Sc3Mg2Ru (P4/mmm) by DFT-r2SCAN -> PDOS(EF) of scandium 3d orbitals per eV per atom of Sc 0.54, PDOS(EF) of ruthenium 4d orbitals per eV per atom of Ru 0.097
tetragonal NbO4Y by DFT-HSE06 -> theoretical min. direct gap 5.64 eV, theoretical band gap with SOC 5.46 eV [experiment: NbO4Y (C2/c): optical gap 4.3 eV (luminescence excitation spectrum), optical gap 4.4 eV (at an unstated temperature, from Tauc plots of transmittance, on a single crystal)]
tetragonal CGe2LaMo2 (P4/mmm) by DFT-r2SCAN -> ε2^inter(0.5 eV) 26, ε2^inter(0.75 eV) 27, ε2^inter(1 eV) 26, ε2^inter(1.25 eV) 23, ε2^inter(1.5 eV) 24, ε2^inter(2 eV) 21
cubic BiLaPd4 (F-43m) by DFT-r2SCAN -> ε2^inter(3 eV) 15, ε2^inter(5 eV) 8.1
monoclinic AgLi3Np2S6 (C2/m) by DFT-r2SCAN -> maximum spin moment within an atomic sphere 2.88 Bohr magnetons
rhombohedral La2RhSe (R-3m) by r²SCAN+rVV10 -> unscreened plasma frequency 3.60 eV, rms Fermi velocity ⟨v_F²⟩^(1/2) 4.70 ×10⁵ m/s, electrical resistivity times electron MFP 18.8 ×10⁻¹⁶ Ω m², minimum plasma frequency 3.53 eV, ħω_p (max) 3.74 eV, ρλ along the most favorable axis 16.0 ×10⁻¹⁶ Ω m²
monoclinic La2Ni (C2/m) by DFT-r2SCAN -> magnetic moment on the nickel atom 0.08 Bohr magnetons
orthorhombic Lu(HSeO3)(SeO3)·2H2O (P212121) by r²SCAN+rVV10 -> energy above the hull (EAH) 0.0 meV atom⁻¹, atomization energy per atom 4.27 eV per atom, density 4.45 g/cm³
monoclinic Am4Cu3Ni (Pm) by DFT-r2SCAN -> n(Cu 3d) per atom summed over filled states 9.7, barycentre of the filled part of the Cu 3d band referenced to the Fermi energy -3.27 eV
SrCuMg(PO4)2 (P-1) by r²SCAN+U -> atomic volume 11.6 Å^3/atom
La4Ni2Ga5 (P2/m) by DFT-r2SCAN -> n(Ga 4s) per atom summed over filled states 1.1, barycentre of the filled part of the Ga 4s band referenced to the Fermi energy -6.22 eV, n(Ga 4p) per atom summed over filled states 2.1, barycentre of the filled part of the Ga 4p band referenced to the Fermi energy -2.01 eV
orthorhombic Ni5RuV2 (Pbam) by DFT-r2SCAN -> CIE 1976 lightness 86, CIELAB a* (+ red, − green) 1, CIELAB b* 0.00, CIELAB chroma C* 1
hexagonal CaNb4O11 (P6322) by DFT-r2SCAN -> ⟨V_Bader⟩(Ca) 12.6 Å^3, ⟨V_Bader⟩(Nb) 8.9 Å^3, ⟨V_Bader⟩(O) 13.8 Å^3
orthorhombic Ge2Ir (Cmce) by DFT-r2SCAN -> density of states at the Fermi energy 0.34 per eV per atom
tetragonal GdSiTc (P4/nmm) by DFT-r2SCAN -> ρλ product along the least favorable axis 495 ×10⁻¹⁶ Ω m²
orthorhombic Cl5CuGeTl2 (Cmc21) by r²SCAN+rVV10 -> mean net atomic charge of Tl from Bader analysis 0.75 e, mean net atomic charge of Cu from Bader analysis 0.62 e, mean net atomic charge of Ge from Bader analysis 1.16 e, mean net atomic charge of Cl from Bader analysis -0.66 e